Simulation summary

According to DFT-PBEsol, Zr3GeP (#1) (Cm ordering, 38% unlike pairs) has a volume per atom of 19 Å³ per atom.

According to DFT-r2SCAN, NbFeGa5 (P4/mmm) has a volume per atom of 15 Å³ per atom.

Experiment gives unstrained LuNi5 (P6/mmm) a volume of 13.39 Å³/atom (diffraction). According to DFT-PBEsol, LuNi5 (P6/mmm) (+2% uniaxial strain along [0001]) has a volume per atom of 13 Å³ per atom.

According to rVV10, C5H5NTe3 (P-1) has a volume per atom of 15 Å³ per atom.

At the PET-MAD-S 1.6 (machine-learned potential) level, ordered GeSe0.25Te0.75 (#8) shows a volume per atom of 27 Å³ per atom.

According to PET-OMat-S (machine-learned potential), In2Ag2Sn3 (#139) has a volume per atom of 25 Å³ per atom.

According to DFT-PBEsol, Zr2PtPdGa2 (P-6m2) has a volume per atom of 17 Å³ per atom.

At the DFT-PBEsol level, MnNi5Al4 (#123) shows a volume per atom of 12 Å³ per atom.

According to DFT-HSE06, Na3VSSe3 (#160) has a volume per atom of 43 Å³ per atom.

Experimentally, ScNi2 (Fd-3m) at ambient pressure has a volume of 13.84 Å³/atom (diffraction). According to DFT-r2SCAN, MgCu2-type ScNi2 (external pressure of 10 GPa) has a volume per atom of 13 Å³ per atom.

At the OFR2 level, ThCr2Si2-type BaPd2As2 (external pressure of 3 GPa) shows a volume per atom of 20 Å³ per atom.

According to DFT-r2SCAN, CuNiCo2O4 (#10) has a volume per atom of 10 Å³ per atom.

According to DFT-PBEsol, ZrRuFeSn (F-43m) has a volume per atom of 16 Å³ per atom.

According to PET-OMAD-S (machine-learned potential), MoRu4Al3 (#123) has a volume per atom of 13 Å³ per atom.

According to DFT-PBEsol, Pt3AuZn4 (#123) has a volume per atom of 14 Å³ per atom.

According to PET-OMat-S (machine-learned potential), Ti2MoN3 (#71) (external pressure of 12 GPa) has a volume per atom of 9 Å³ per atom.

According to DFT-PBEsol, Ga2ScB2N5 (#160) has a volume per atom of 10 Å³ per atom.

At the PBEsol+D3(BJ) level, AuH (#186) shows a volume per atom of 11 Å³ per atom.

According to PET-OMat-S (machine-learned potential), Ti2CN (#164) (P-3m1 ordering, 33% unlike pairs) has a volume per atom of 10 Å³ per atom.

According to BEEF-vdW, Hf4C3O (#166) has a volume per atom of 13 Å³ per atom.

At the DFT-r2SCAN level, Cr3Ir7 (C2/m) shows a volume per atom of 14 Å³ per atom.

At the DFT (LDA) level, Ti5Rh4Al (P4/mmm) shows a volume per atom of 14 Å³ per atom.

According to DFT-r2SCAN, Ti2CuAl (#11) (+2.4% uniaxial strain parallel to [100]) has a volume per atom of 15 Å³ per atom.

At the DFT-PBEsol level, LaSeH (#187) shows a volume per atom of 19 Å³ per atom.